Simulation summary

At the WC level, AlYO2S (P4mm) shows a volume per atom of 14.5 A^3/atom. At the r2SCAN meta-GGA level, Bi2Li5Cs (P3m1) (remark: without LO-TO splitting) shows a top zone-centre optical mode of 430 1/cm. According to GGA-PBEsol, NaBeN (Cmce) (remark: doubtful) has a mean clamped-ion dielectric constant of 4.516, an orientation-averaged phonon thermal conductivity at 300 K of 7.389 W/(m K), a Tr(κ_L)/3 at 300 K with zero isotopic mass variance of 7.397 W/(m K) and a polarization-averaged long-wavelength refractive index of 2.125. At the SCAN level, ScY3C2 (R-3m) (remark: doubtful: it includes the strain energy of another functional's geometry) shows an energy of mixing ΔE_mix (reference states: Y2C and Sc2C, both in space group R-3m) of 20.49 meV/atom. According to HSE06 hybrid DFT, Al5P4Sb (I-4) has a volumetric mass density of 2.872 g/cm³, a mean NN distance of 2.400 Å, an a-axis lattice constant of 8.857 Å, a lattice parameter c of 5.610 Å and a mean Al–neighbor distance (4 nearest neighbors) of 2.431 Å. At the r2SCAN meta-GGA level, RuGa2 (Fddd) shows a volumetric mass density of 9.503 g/cm³, a mean NN distance of 2.558 Å, an a-axis lattice constant of 4.728 Å, a cell parameter along the b axis of 8.190 Å, a lattice parameter c of 8.684 Å and a mean Ga-site bond distance (CN = 10) of 2.665 Å. Measurements on it find a = 8.19, c = 8.712 Å (orthorhombic TiSi2 type, ceramic, powder XRD, on the paper's own axes). At the SevenNet-l3i5 (machine-learned potential) level, GeSi3 (Pmma) (+1% [100] uniaxial strain) shows a volume per atom of 21.3 A^3/atom. According to GGA-PBEsol, SnIr3V2 (P4/mmm) has a DOS within ~0.2 eV of E_F of 0.892 states/eV per atom. According to r2SCAN meta-GGA, SiGe (P-6m2) has a ΔH_f of 0.03 eV/atom. According to r2SCAN meta-GGA, SnAg2BaS2Se2 (C2) has an electron band mass of 0.29 m₀. According to OFR2, Sn3AuNi4 (P4/mmm) (lattice fixed to that of Ni4AuGa3) has a computed energy band gap of 0.00 eV. At the vdW-DF-cx level, Li3H2F (P-3m1) shows an elastic tensor component C33 of 118.0 GPa, an elastic tensor component C44 of 43.20 GPa, a Voigt-Reuss-Hill Poisson ratio ν_VRH of 0.120, a v_L (polycrystal) of 8.901 km/s, a transverse wave speed c_T in a polycrystalline solid of 5.847 km/s and a Debye temperature (elastic) of 934.4 K. At the GGA-PBEsol level, magnesium orthovanadate (R-3m) (remark: without LO-TO splitting) shows a top zone-centre optical mode of 860 1/cm. According to r2SCAN meta-GGA, Au3AgZn2 (P4/mmm) (on the lattice of Au3AgCu2) (remark: without LO-TO splitting) has a top zone-centre optical mode of 184 1/cm. According to HSE06 hybrid DFT, SnPb3S2Se2 (R-3m) has a computed energy band gap of 0.48 eV. According to GGA-PBEsol, HgK4Sb2 (R-3m) has an electron band mass of 0.24 m₀. At the GGA-PBEsol level, ZrGe2N4 (R3m) shows an electron band mass of 0.15 m₀. According to HSE12s, Rh2SrSiAs (I4mm) has a computed energy band gap of 0.00 eV. According to r2SCAN meta-GGA, Al2Be2Si2P5N (P1) has a polarization-averaged long-wavelength refractive index of 2.922. According to HLE17, AgGeNS (C2/c) has an electron band mass of 0.31 m₀. At the PET-MAD-S 1.6 (machine-learned potential) level, Al2GaP2Sb (I-4m2) shows a frequency of the lowest Γ-point optical mode (negative values denote imaginary frequencies) of 79.63 1/cm. According to r2SCAN meta-GGA, AlCuBaSi2 (I-4m2) (-0.8% [001] uniaxial strain) has an a-axis lattice constant of 4.402 Å, a lattice parameter c of 10.21 Å, a volumetric mass density of 4.770 g/cm³, a mean NN distance of 2.691 Å, a shortest bond length from Si to its first coordination sphere of 2.491 Å and a longest Si bond length in the first coordination shell of 2.559 Å. According to r2SCAN meta-GGA, Ge5Si2C (P3m1) (-1.5% uniaxial strain along [11-20]) has a mean transverse normal strain of 0.315 %. According to DFT-LDA, Sn3Cd5Se8 (R-3m) (-1.5% biaxial strain parallel to (0001)) has a DOS within ~0.4 eV of E_F of 0.142 states/eV per atom, a strain-induced change in total energy of 3.272 meV/atom and an average of the two in-plane principal stresses (tension taken as positive) of -1.508 GPa. According to GGA-PBEsol, Al2Ga3N5 (I-4m2) (under 2 GPa) has a volume per atom of 10.9 A^3/atom. At the HSE06 hybrid DFT level, VCu2LiSe3S (Cm) shows a volumetric mass density of 3.927 g/cm³, a mean NN distance of 2.281 Å, an a-axis lattice constant of 7.966 Å, a cell parameter along the b axis of 7.805 Å, a lattice parameter c of 6.179 Å and a cell angle beta (conventional cell) of 92.06 deg. At the HSEsol+SOC level, ZrIrCu (Cmcm) shows a DOS within ~0.2 eV of E_F of 0.449 states/eV per atom. According to DD-r2SCANH, pyrite-type cadmium peroxide has a computed smallest valence-to-conduction band gap at the same k-point of 3.983 eV. According to GGA-PBEsol, zinc-blende GaSb (F-43m) (+2% biaxial strain in the (001) plane) has a computed energy band gap of 0.00 eV. Experimentally, unstrained GaSb (F-43m) has a band gap of 0.67 eV. At the HSE06 hybrid DFT level, ZrY2P3 (I4/mmm) (-0.5% biaxial strain parallel to (001)) shows a DOS within ~0.2 eV of E_F of 0.225 states/eV per atom, a strain-induced change in total energy of 0.938 meV/atom and an average of the two in-plane principal stresses (tension taken as positive) of -1.439 GPa. At the HSE06 hybrid DFT level, Ir3Cr (P2/m) (remark: not the ground state) shows a net spin moment of 0.00 μB/atom. At the MACE-MPA-0+D3(BJ) (machine-learned potential) level, Zn4Cd3Se7 (R3m) (+2% biaxial strain parallel to (0001)) shows a strain-induced change in total energy of 5.849 meV/atom and an average of the two in-plane principal stresses (tension taken as positive) of 1.807 GPa.